First-principles data

compound  space group  case  theory  remark  result  lab value
L11 CoPt  R-3m  spins alternating (10-11) planes  DFT (PBE)  doubtful: it includes the strain energy of another functional's geometry  E − E(FM start) 203.9 meV per Co atom  -
cubic perovskite TiSrO3  -  -1% uniaxial strain along [001]  PET-OMat-S (machine-learned potential)  -  lowest zone-centre optic mode frequency (negative when imaginary) -141.3 cm⁻¹  -
SnTi2PbO6  No. 123  at 6 GPa  DFT (r2SCAN)  -  unit-cell edge length a 3.887 angstrom; unit cell dimension c 7.774 angstrom; crystallographic density Dx 7.317 g cm⁻³; avg. NN distance rNN 2.101 angstrom; minimum distance from O to its nearest neighbors 1.934 angstrom; maximum first-shell bond length around oxygen 1.953 angstrom  -
ZnFeO2  P4/mmm  -  DFT (PBEsol)  -  total density of states (TDOS) at EF 0.590 states/eV per atom; mean Fermi speed 2.174 10⁵ m/s; spin polarization near the Fermi level -94.89 %; maximum spin magnetic moment on a single atom 3.395 μB  -
Ti2ZrBa3O9  No. 99  -1% uniaxial strain along [001]  DFT (PBEsol)  -  average volume per atom 13.3 Å³ per atom  -
VTiC2  No. 166  -1% biaxial strain in the (11-20) plane  DFT (PBE)  -  density of electronic states g(E) within roughly 0.2 eV on either side of the Fermi level 0.412 states/eV per atom; mean Fermi speed 4.100 10⁵ m/s; energy difference ΔE with respect to the unstrained lattice 3.806 meV per atom; mean biaxial stress (tension positive) -6.375 GPa  -
CuNd2O4  No. 139  -  DFT-LDA  -  density of electronic states g(E) within roughly 0.2 eV on either side of the Fermi level 2.676 states/eV per atom; spin polarization near the Fermi level 97.27 %; maximum spin magnetic moment on a single atom 2.704 μB  ordered moment 1.3 μB (for Nd, roughly, at 0.4 K, by neutron scattering, on a single crystal)
Co2IrTi  No. 123  -  MS2  -  E_form -0.45 eV per atom  -
PbHgRh2Li4  No. 160  on the lattice of Li4Rh2ZnPb  DFT (PBEsol)  -  theoretical band-gap energy 0.00 eV  -
ZnSiN2  P-6m2  -  DFT (PBE)  -  E_form 0.08 eV per atom  -
Ag2Se  No. 64  -  DFT (PBEsol)  -  average volume per atom 19.6 Å³ per atom  Ag2Se (P212121): volume 19.80 Å³/atom (diffraction)
ScAuCl4  No. 12  at 6 GPa  PBE+D3(BJ)  -  maximum first-shell bond length around chlorine 2.613 angstrom; volumetric strain -20.25 %  -
Al2GaAs3  No. 156  -1.6% uniaxial strain along [1-100]  GFN1-xTB (tight binding)  -  energy difference ΔE with respect to the unstrained lattice 1.417 meV per atom; uniaxial tensile stress (negative in compression) -1.250 GPa  -
In4GeO8  No. 12  -  HSE06@PBE  -  theoretical direct band gap 2.838 eV  -
SnCo2Si  No. 44  -1% biaxial strain in the (100) plane  DFT-LDA  -  density of electronic states g(E) within roughly 0.4 eV on either side of the Fermi level 0.649 states/eV per atom  -
In4Ag  No. 139  -  SevenNet-l3i5 (machine-learned potential)  -  E_form -0.01 eV per atom  -